Computed values

We ran DFT-LDA on TiSnWSe6 (Cm) and found that its theoretical energy gap is 0.00 eV.
When calcium aluminum hafnium oxide (CaAl$_2$HfO$_6$) (I$\bar{4}$2m, #121) is calculated with GGA-PBEsol, the theoretical energy gap is 3.09 eV.
When a two-dimensional (2D) nanosheet of ordered Hf$_{0.75}$Zr$_{0.25}$Se$_2$ (biaxial in-plane strain ε = +1.5%) is calculated with PBE0@PBE, the theoretical energy gap is 2.28 eV.
Experiment gives GeO2 (P3221) a band gap of 6.6 eV (hexagonal, quartz type). When α-quartz germanium oxide (P3$_2$21, #154) is calculated with RPBE, the theoretical energy gap is 3.05 eV.
When PdAu2Ag2Sb (P-4m2) is calculated with SCAN, the theoretical energy gap is 0.00 eV.
We ran GGA-PBE on AgCu$_3$OS (R3m, #160) and found that its theoretical energy gap is 1.07 eV.
When ordered NaTa$_{0.5}$Nb$_{0.5}$O$_3$ (P4/m, #83) is calculated with HSE06@PBE, the theoretical energy gap is 3.77 eV.
In the lab, SnSSe (alloy, P-3m1) shows a band gap of 1.59 eV (nanostructure, diffuse reflectance). We ran PBE+D3(BJ) on SnSSe (P3m1) and found that its theoretical energy gap is 0.36 eV.
When ordered TlAlS$_{0.5}$Se$_{1.5}$ (P3m1, #156) (-1.6% axial strain in the [1$\bar{1}$00] direction) is calculated with HSE, the theoretical energy gap is 1.32 eV.
We ran HSEsol on ZrBeSi (P63/mmc) (-2% biaxial strain in the (11-20) plane) and found that its theoretical energy gap is 0.00 eV.
We ran r2SCAN+rVV10 on magnesium lead silicide (Mg$_4$PbSi) (R3m, #160) and found that its theoretical energy gap is 0.00 eV.
When chromium platinum cobalt oxide (CrPt$_2$CoO$_4$) (C2/m, #12) ((001) in-plane biaxial strain of +1.5%, no out-of-plane cell relaxation) is calculated with GGA-PBEsol, the theoretical energy gap is 0.00 eV.
When gallium aluminum antimonide (GaAl$_2$Sb$_3$) (Imm2, #44) (+1% axial strain in the [010] direction) is calculated with HSE06@PBE, the theoretical energy gap is 1.24 eV.
When Sn2Mo2S3Te5 (Pm) is calculated with DFT-LDA, the theoretical energy gap is 0.00 eV.
Measurements on unstrained Zr0.5Ti0.5O2 (alloy, Pbcn) find a band gap of 3.65 eV (diffuse reflectance at room temperature). We ran r²SCAN on ordered Zr$_{0.5}$Ti$_{0.5}$O$_2$ (P2/c, #13) (+1% (010) biaxial strain) and found that its theoretical energy gap is 3.26 eV.
When K2PbSnBr6 (P4/mmm) is calculated with HSE06@PBE, the theoretical energy gap is 1.62 eV.